Simulation summary

With HSE06 with spin-orbit coupling where it matters, at 300 K, we obtain for As2Cl2Zn (R-3m, rhombohedral) a conduction-band DOS effective mass from HSE06 of 2.17 mₑ.
Calculations on AsLaNaO2RuTeTh (P4/nmm, tetragonal) with r²SCAN yield an α²F-weighted log-average phonon energy from r2SCAN of 13.6 meV, a r2SCAN London penetration depth λL in the clean limit of 156 nm, a r2SCAN superconducting coherence length in the clean limit of 108 nm, a superconducting gap variation over the Fermi surface (r2SCAN) of 14 % and a twice the first moment of the Eliashberg function α²F(ω) in r2SCAN of 219 meV².
Calculations on intermetallic LaRh5 (P6/mmm, hexagonal) (no spin) with r²SCAN yield a cell volume per atom of 17.3 Å3/atom.
Calculations on ferroelectric perovskite CdO3Ti (Pna2_1, orthorhombic) with HSEsol yield a theoretical Eg (direct) of 3.94 eV, a theoretical band gap in the presence of spin-orbit coupling of 3.93 eV, a ρ of 6.48 g/cc and a decomposition energy ΔEd (compound minus competing phases) of 29 meV per atom. In the lab, CdO3Ti (orthorhombic, Pnma) shows a density of 6.5 g/cm³ (298 K). In the lab, CdO3Ti (phase not stated) shows a band gap of 2.8 eV. In the lab, CdO3Ti (Pnma) shows a band gap of 2.8 eV (powder, diffuse reflectance).
With HSE06, we obtain for gallium aluminum oxide (GaAlO3) (Cc, monoclinic) a theoretical Eg (direct) of 5.17 eV. Measurements on GaAlO3 (alloy, R-3c) find a band gap of 6.45 eV (film, XPS energy-loss onset).
Calculations on a (0001)-oriented surface of sodium yttrium sulfide (Na2YS2) (P-3m1, trigonal) with r²SCAN yield a surface energy per unit area of 0.26 J m-2.
Calculations on sapphire (Al2O3) with HSE06 yield a cell volume per atom of 8.5 Å3/atom. Experiment gives it a volume of 8.47 Å³/atom (300 K, diffraction).
With HSE06, on the structure from r²SCAN, of the electrons alone, at long wavelengths, we obtain for AsBO3 (P2_12_12_1, orthorhombic) a refractive index from the HSE06 hybrid functional of 1.664 and an optical birefringence from the HSE06 hybrid functional of 0.089.
With HSE06, we obtain for calcium vanadium oxide (Ca3V2O8) (P2_1/c, monoclinic) a formation energy per atom of -2.93 eV atom⁻¹. In the lab, Ca3V2O8 (R3c) shows a formation enthalpy of -3777.9 kJ/mol (298 K).
With TASK, we obtain for Ge2SSe (P2_1/m, monoclinic) a theoretical VBM–CBM gap of 1.56 eV. Measurements on Ge2SSe (alloy, Pnma) find a band gap of 1.38 eV (polarised absorption and photoreflectance).
Calculations on Cl2IK (Pnma, orthorhombic) with G0W0@r²SCAN (with r²SCAN's spin-orbit coupling added) yield a minimum vertical band gap from one-shot GW with spin-orbit coupling of 4.45 eV and a smallest vertical gap minus band gap by single-shot GW including spin-orbit effects of 0.06 eV.
Calculations on nickel scandium nitride (NiSc4N3) (Cmcm, orthorhombic) with r²SCAN yield a magnetic moment per atom of 0.00 μB/atom.